Computed values

In experiments on CsCNS (Pnma), the volume is 26.31 Å³/atom (diffraction). When CsCNS [Pnma] is calculated with GGA-PBE, the mean atomic volume is 28.7 Å^3/atom.

When GaAl5As6 [Pmm2] is calculated with LDA, the mean atomic volume is 22.3 Å^3/atom.